Computed values

[r2SCAN] Cd2RaSb2 (P-3m1): D_calc = 6.763 g/cc, mean nearest-neighbour distance = 3.058 Å, a = 4.851 Å, c lattice constant = 8.366 Å, Sb-site bond length averaged over the 4 nearest neighbours = 2.938 Å
[PBEsol] cubic HgF2: bulk modulus K = 102 GPa [experiment: bulk modulus = 94.4 GPa (powder, high-pressure X-ray diffraction)]
[LDA] PtLaC2 (Amm2): DOS near E_F (about ±0.2 eV) = 0.395 states/eV per atom, average v_F = 3.366 10⁵ m/s
[SevenNet-l3i5 (machine-learned potential)] Bi3Pb6IBr2 (C2/m): enthalpy of formation = -0.32 eV/atom
[WC] ordered V3Al0.5Ga0.5 (Pm-3): DOS near E_F (about ±0.2 eV) = 1.856 states/eV per atom
[PBEsol] Tl2La2SSe3 (P3m1): frequency of the lowest Γ-point optical mode (negative values denote imaginary frequencies) = 32.01 cm-1, ε_∞ (isotropic average) = 7.892, polarization-averaged long-wavelength refractive index = 2.809, linear birefringence (e-ray index minus o-ray index) = 0.049
[MACE-MPA-0 (machine-learned potential)] AuSbAs2 (I-42d): volume = 27.8 Å3/atom
[HSE06] AlIr2ZrY (I-4m2), -1.2% axial strain in the [001] direction: volume = 19.7 Å3/atom